| Compound | Space group | Case | Functional | Remark | Result | experiment |
|---|---|---|---|---|---|---|
| orthorhombic AlGa₂AsSb₂ | Imm2 | strained +3% in shear between [001] and [100] | PBE | - | energy relative to the unstrained structure 2.997 meV/atom; shear stress σs 1.156 GPa | - |
| cubic GaGe (gallium germanide) | F4̄3m | constrained to the SnGe lattice | PBE | - | average DOS within approximately ±0.2 eV of the Fermi level 0.764 states/eV per atom; mean carrier speed at the Fermi energy 5.892 10⁵ m/s | - |
| Cd3Sn2MgSe6 | P4mm | - | rVV10 | doubtful: the average over energy may be far from the value at the Fermi level itself, and can even change the other way | average DOS within approximately ±0.4 eV of the Fermi level 0.216 states/eV per atom | - |
| hexagonal-diamond germanium | P6₃/mmc | +1.6% axial strain in the [112̄0] direction | PBE | - | atomic volume 24.4 Å³ per atom | unstrained Ge (Fd-3m): volume = 22.64 Å³/atom (298 K, diffraction) |
| Lu12Cr2Sn3 | I4/mmm | - | PBE | - | a-axis lattice constant 9.558 Å; c 9.649 Å | - |
| hexagonal strontium titanate | P6₃/mmc | +3.6% (0001) biaxial strain | rigid-ion Morse (force field) | - | energy relative to the unstrained structure 29.48 meV/atom; half-trace of the in-plane stress tensor (compression negative) 9.787 GPa | - |
| 4H-silicon carbide | - | -1.6% (0001) biaxial strain | PBEsol | - | electron effective mass 0.34 m_0 | unstrained SiC (4H, P63mc): electron mass = 0.36 m_e (300 K) |
| hexagonal TaFeP₂I₂ | P6̄m2 | -0.8% (0001) biaxial strain | vdW-DF-cx | - | average DOS within approximately ±0.2 eV of the Fermi level 0.595 states/eV per atom; spin polarization near EF -22.51 %; largest local magnetic moment (spin contribution) 1.128 μ_B | - |